Calculations on trigonal Tl2SnAs2Se6 [No. 147] with rev-vdW-DF2 yield an atomic volume of 28.8 A^3/atom.
Calculations on tetragonal OsCu2Be3 [No. 123] with DFT (r2SCAN) yield an atomic volume of 10.1 A^3/atom.
With DFT (r2SCAN), we obtain for Li11BiO7 [C2/c] an atomic volume of 9.4 A^3/atom.
Calculations on Li2PdGe [F-43m] with DFT-PBEsol yield an atomic volume of 13.4 A^3/atom.
Calculations on cubic BaSbO3 [No. 221] with DFT (r2SCAN) yield an atomic volume of 15.2 A^3/atom.
Calculations on orthorhombic ThSbS [No. 71] with DFT (r2SCAN) yield an atomic volume of 27.9 A^3/atom.
With DFT-PBEsol, we obtain for LiNiAlSi [F-43m] an atomic volume of 11.7 A^3/atom.
Calculations on hexagonal ZrCoSn [No. 189] with DFT (r2SCAN) yield an atomic volume of 17.6 A^3/atom. In experiments on it, the volume is 17.48 Å³/atom (diffraction).
Calculations on CaIBr [Pnma] with r²SCAN+rVV10 yield an atomic volume of 37.5 A^3/atom.
With DFT (r2SCAN), we obtain for PdIn4 [Im-3m] an atomic volume of 25.1 A^3/atom.
With DFT (r2SCAN), we obtain for hexagonal Tl3AsO4 (thallium(I) arsenate) [No. 173] an atomic volume of 21.5 A^3/atom.
With DFT (r2SCAN), we obtain for triclinic RbVTeO6 [No. 1] an atomic volume of 13.9 A^3/atom.
Calculations on cubic LuCo4In [No. 216] with DFT (r2SCAN) yield an atomic volume of 14.4 A^3/atom.
Calculations on rhombohedral CsCON [No. 167] with DFT (r2SCAN) yield an atomic volume of 19.0 A^3/atom.
Calculations on tetragonal LiTaH4 [No. 141] with DFT (r2SCAN) yield an atomic volume of 7.4 A^3/atom.
With r²SCAN+rVV10, we obtain for orthorhombic Ba5H2O2I4 [No. 63] an atomic volume of 30.7 A^3/atom.
Calculations on orthorhombic LaSn2 [No. 65] with DFT-PBE yield an atomic volume of 29.4 A^3/atom.
With DFT (r2SCAN), we obtain for orthorhombic SrPd2H3 [No. 71] an atomic volume of 11.8 A^3/atom.
With PBE0, we obtain for trigonal Na2HfF6 (sodium hexafluorohafnate) [No. 162] an atomic volume of 14.1 A^3/atom.
Calculations on monoclinic Ba5Ca3Nb9O26F [No. 8] (no spin) with DFT (r2SCAN) yield an atomic volume of 13.8 A^3/atom.
With vdW-DF-cx, we obtain for trigonal Mo2CF2 [No. 164] an atomic volume of 12.3 A^3/atom.
Calculations on epsilon1-Cu3Ge [Pmmn] with DFT-PBE yield an atomic volume of 12.9 A^3/atom.
Calculations on tetragonal NaAgIn4Sn [No. 123] with DFT-PBEsol yield an atomic volume of 24.5 A^3/atom.
Calculations on tetragonal AgFeS2 (silver iron sulfide) [No. 122] with DFT (r2SCAN) yield an atomic volume of 20.8 A^3/atom. Measurements on it find a volume of 20.04 Å³/atom (diffraction).